Formula & Space group & System & Method & Cell volume per atom [Å³/atom] & measured \\
\hline
LT-GePtTi & - & - & PET-OMat-S (machine-learned potential) & 17.9 & - \\
Pb3S2Se & P-3m1 & +1.6% biaxial strain in the (0001) plane & LDA & 26.2 & - \\
AlLi2Ru & F-43m & - & PET-MAD-S 1.6 (machine-learned potential) & 13.3 & - \\
B2 AlIr & Pm-3m & - & SevenNet-l3i5 (machine-learned potential) & 13.7 & - \\
InAs & P4/mmm & - & SCAN & 23.2 & InAs (F-43m): volume 27.79 Å³/atom (diffraction) \\
hexagonal O3Y2 & P-3m1 & - & revPBE & 14.0 & O3Y2 (Ia-3): volume 14.90 Å³/atom (295 K, diffraction) \\
LiNa5Se3 & P-62m & at 2 GPa & PET-MAD-S 1.6 (machine-learned potential) & 23.5 & - \\
Ge3N8Si2Sn & Pm & - & PBEsol & 12.4 & - \\
MoS8W3 & R3m & -1.5% biaxial strain in the (0001) plane & GFN1-xTB (tight binding) & 16.6 & - \\
Sb4Ti2Zn3 & P-43m & at 1 GPa & PBE & 26.7 & - \\
FePPt & P-62m & - & SevenNet-l3i5 (machine-learned potential) & 14.0 & - \\
CuFLuP & R3m & - & PET-MAD-S 1.6 (machine-learned potential) & 15.1 & - \\
AgCl6Cs2La & Fm-3m & - & PBE & 34.2 & - \\
Co4NbTi & F-43m & -1.5% biaxial strain in the (110) plane & PET-MAD-S 1.6 (machine-learned potential) & 11.9 & - \\
O6TiZn2Zr & R3 & - & MACE-MPA-0 (machine-learned potential) & 11.4 & - \\
BaNb3O9Sr2 & P4/mmm & - & PET-MAD-S 1.6 (machine-learned potential) & 13.4 & - \\